Calculated properties

r2SCAN run on Hf2ON2 (P-3m1, no. 164) finished: ΔH_f = -2.31 eV/atom
r2SCAN run on NaScP2S6 (Fdd2) finished: volume = 25.4 Å³ per atom
DD-r2SCANH with spin-orbit coupling run on radium barium uranium oxide Ra2BaUO6 (Fm-3m, no. 225) finished: calculated VBM–CBM gap = 4.53 eV
r2SCANh run on VOF (Pmn2_1, no. 31) finished: magnetic moment = 0.67 μB/atom
PBE run on sodium chromium sulfide NaCrS2 (R3m, no. 160) finished: maximum atomic magnetic moment μ_max = 2.66 μ_B, magnetic polarization J = 0.00 T, energy by which FM order is favored over the best competing order = -9 meV per magnetic atom [expt.: NaCrS2 (O3-type layered, rhombohedral, R-3m): ordered moment 3 μB (for Cr, quoted experimental value)]
r2SCAN run on Na2CoGeO4 (Pc, no. 7) finished: volume = 13.3 Å³ per atom [expt.: volume 13.38 Å³/atom (diffraction)]
r2SCAN+U run on MgFeMo2O8 (C2/m) finished: volume = 13.6 Å³ per atom
PBE run on La3Bi intermetallic (Pm-3m, no. 221) finished: ΔH_f = -0.52 eV/atom
r2SCAN+rVV10 run on barium copper arsenide BaCuAs (P6_3/mmc, no. 194) finished: calculated density = 6.18 g cm⁻³, decomposition energy (negative if stable) = -43 meV per atom, cohesive energy E_c = 4.05 eV/atom, DOS at the Fermi level = 0.07 per eV per atom
r2SCAN+U run on sodium chromium oxide Na3CrO4 (I-42m, no. 121) finished: ΔH_f = -1.91 eV/atom
r2SCAN+U run on rhodium molybdenum fluoride RhMoF6 (R-3, no. 148) (remark: the magnetic order is undecided) finished: magnetic moment = 0.38 μB/atom
r2SCAN+U, by a search for non-collinear orders run on manganese oxide MnO (P-43m, no. 215) finished: total magnetic moment allowing for noncollinear order = 2.50 μB per formula unit
r2SCAN+rVV10 run on Hg2ICl (P3m1) finished: volume = 32.1 Å³ per atom
HSE06 run on thallium lutetium fluoride TlLuF4 (Pbcm, no. 57) finished: calculated minimum direct band gap = 5.52 eV, calculated E_g (with SOC) = 5.38 eV, calculated density = 6.48 g cm⁻³, decomposition energy (negative if stable) = 24 meV per atom
PBE run on titanium tantalum boride TiTa2B6 (P6/mmm, no. 191) finished: ΔH_f = -0.81 eV/atom
r2SCAN run on Eu6Sn2NCl (Fm-3m) finished: volume = 28.8 Å³ per atom
r2SCAN run on rubidium potassium bismuth oxide RbKBi2O4 (C2, no. 5) finished: decomposition energy (negative if stable) = 6 meV per atom
r2SCAN+rVV10 run on LaTh2PS4 (Pnma) finished: magnetic moment = 0.00 μB/atom
r2SCAN run on Ni6Ge2B (P-62m, no. 189) finished: bulk modulus B = 209 GPa
an optimally tuned hybrid (PBE-based) run on CaF2·5H2O (P1, no. 1) finished: calculated difference between the minimum direct gap and the fundamental gap with the optimally tuned hybrid functional = 0.18 eV, SR exact-exchange weight from optimal tuning = 42.9 %, WF spread Ω for the orbital used to tune the hybrid = 1.24 Å²
r2SCAN+rVV10 run on Li2Al2SeSCl4 (C2, no. 5) finished: volume = 22.8 Å³ per atom
PBEsol run on LiMgPdCu intermetallic (P4/nmm, no. 129) finished: volume = 13.8 Å³ per atom
PBE0 run on MgB2O4 (C2, no. 5) finished: ΔH_f = -2.58 eV/atom
r2SCAN run on Gd2Co7-type Y2Ni7 finished: maximum atomic magnetic moment μ_max = 0.48 μ_B, magnetic polarization J = 0.16 T, absolute DOS spin polarization at E_F = 42 %, energy by which FM order is favored over the best competing order = 17 meV per magnetic atom [expt.: ordered moment 0.06 μB (polycrystal, for Ni, 4 K, SQUID magnetisation at 50 kOe), saturation moment per atom 0.06244 μB (3-layer polytype, polycrystal, 5 K, magnetisation to 9 T)]
HSE06 run on rubidium tantalum fluoride RbTaF6 (P4_2/mcm, no. 132) finished: calculated minimum direct band gap = 8.69 eV
PBE run on calcium copper aluminum silicide Ca2CuAlSi2 (Pmmn, no. 59) finished: ΔH_f = -0.44 eV/atom
r2SCAN run on LiV2O4 (Pmc21) finished: magnetic moment = 0.43 μB/atom
r2SCAN run on gadolinium palladium boride GdPd7B2 (C222, no. 21) (remark: the magnetic order is undecided) finished: maximum atomic magnetic moment μ_max = 7.01 μ_B, magnetic polarization J = 0.00 T, absolute DOS spin polarization at E_F = 0.0 %, energy by which FM order is favored over the best competing order = -1 meV per magnetic atom
r2SCAN+rVV10 run on sodium mercury chloride NaHgCl3 (I-4m2, no. 119) finished: ΔH_f = -1.27 eV/atom
a test of r2SCAN's magnetic order (no splitting calculated) run on Tl2CuBrF3 (Aea2) finished: average altermagnetic splitting ⟨ΔE⟩ from HSE06 = 0.000 eV
r2SCAN+rVV10 run on potassium lithium scandium bromide K2LiScBr6 (Fm-3m, no. 225) finished: volume = 29.4 Å³ per atom
r2SCANh run on Li3ZnAlS4 (C2221) finished: ΔH_f = -1.39 eV/atom